Computed values

compound  symmetry  case  functional  remark  result  expt.
CV2  P-3m1  +2.4% uniaxial strain along [11-20], other dimensions held  LDA  -  N(E) within ~0.2 eV of E$_F$ 0.599 states/eV per atom; average Fermi velocity 2.112 10⁵ m/s; E$_{strain}$ 8.571 meV per atom; uniaxial stress (tension positive) 10.77 GPa  -
Mg$_6$AuAg  I4/mmm  -  MN12-L  -  N(E) within ~0.2 eV of E$_F$ 0.313 states/eV per atom  -
TaVCSi  P-3m1  -  rVV10  -  N(E) within ~0.2 eV of E$_F$ 0.467 states/eV per atom  -
Cr$_7$Ge  Pm-3  -  PBEsol  -  N(E) within ~0.2 eV of E$_F$ 0.906 states/eV per atom  -
CoPt$_3$Al$_4$  R3  at 6 GPa  r2SCAN+rVV10  -  N(E) within ~0.2 eV of E$_F$ 0.565 states/eV per atom  -
niobium subnitride  Pnnm  -  HSE06  -  N(E) within ~0.2 eV of E$_F$ 0.387 states/eV per atom  -
A15 V$_3$Pt  Pm-3n  -0.75% uniaxial strain along [110]  r2SCAN+SOC  -  N(E) within ~0.2 eV of E$_F$ 1.307 states/eV per atom; E$_{strain}$ 0.633 meV per atom; uniaxial stress (tension positive) -2.041 GPa  -
iron disilicide  Fm-3m  -0.5% biaxial strain in the (111) plane  r2SCAN-L  -  N(E) within ~0.2 eV of E$_F$ 0.881 states/eV per atom; average Fermi velocity 4.046 10⁵ m/s; E$_{strain}$ 0.410 meV per atom; average of the two in-plane principal stresses (tension taken as positive) -0.880 GPa  -
TiZnIn2  P4/mmm  on the lattice of ScZnIn2  WC  -  N(E) within ~0.2 eV of E$_F$ 0.431 states/eV per atom  -
VRu$_2$Zn  P4/mmm  -0.5% uniaxial strain along [110]  PBEsol  -  N(E) within ~0.2 eV of E$_F$ 0.681 states/eV per atom; average Fermi velocity 3.529 10⁵ m/s; E$_{strain}$ 0.283 meV per atom; uniaxial stress (tension positive) -1.454 GPa  -
Ru2Si  Fm-3m  -  optB88-vdW  -  N(E) within ~0.2 eV of E$_F$ 1.151 states/eV per atom; average Fermi velocity 4.760 10⁵ m/s  -
Y$_3$CuZn$_2$  P-3m1  -  r2SCAN+SOC  -  N(E) within ~0.2 eV of E$_F$ 0.793 states/eV per atom  -
Ir$_7$In  Fm-3m  -  TM  -  N(E) within ~0.2 eV of E$_F$ 0.738 states/eV per atom  -
Eu$_3$Bi$_2$  P-3m1  -  r2SCAN  -  N(E) within ~0.2 eV of E$_F$ 1.727 states/eV per atom; spin polarization near E$_F$ 99.98 %; largest on-site spin moment 6.611 μ_B  -
black P  Cmce  -0.75% uniaxial strain along [100]  HSE06+D3(BJ)  -  N(E) within ~0.2 eV of E$_F$ 0.018 states/eV per atom; E$_{strain}$ 0.558 meV per atom; uniaxial stress (tension positive) -1.341 GPa  -
SrCa$_3$Ag  Pm-3m  -  LDA  doubtful  N(E) within ~0.2 eV of E$_F$ 1.147 states/eV per atom  -
NaTlSe2  R-3m  on the lattice of NaTlS2  PBEsol+D3  -  N(E) within ~0.2 eV of E$_F$ 0.102 states/eV per atom  -
W$_2$Nb  Cmmm  on the lattice of W2Mo  PBEsol  -  N(E) within ~0.2 eV of E$_F$ 0.427 states/eV per atom; Drude plasma energy ħω_p averaged over directions 7.976 eV; orientationally averaged ρλ figure of merit 7.521 10⁻¹⁶ Ω m²  -
Zr$_3$Ga  Pm-3m  on the lattice of Zr3Sn  HSE06  -  N(E) within ~0.2 eV of E$_F$ 0.624 states/eV per atom; average Fermi velocity 3.903 10⁵ m/s  -
Rh$_2$Ga$_2$Ge  P-3m1  -  PBEsol+SOC  -  N(E) within ~0.2 eV of E$_F$ 0.532 states/eV per atom  -
Pd$_5$AuCu$_2$  I4/mmm  -  rev-vdW-DF2  -  N(E) within ~0.2 eV of E$_F$ 0.892 states/eV per atom  -
GeNb3C3Sn  Pmm2  -  r2SCAN+rVV10  -  N(E) within ~0.2 eV of E$_F$ 0.465 states/eV per atom  -
PdAu$_2$Zn$_2$  R-3m  at 1.5 GPa  HSE06  -  N(E) within ~0.2 eV of E$_F$ 0.186 states/eV per atom  -
Co$_2$TiAl  P4/mmm  -  LDA (VWN)  -  N(E) within ~0.2 eV of E$_F$ 0.884 states/eV per atom; average Fermi velocity 2.546 10⁵ m/s; largest on-site spin moment 0.000 μ_B  Co2TiAl (Fm-3m): ordered moment 0.35 μB (for Co)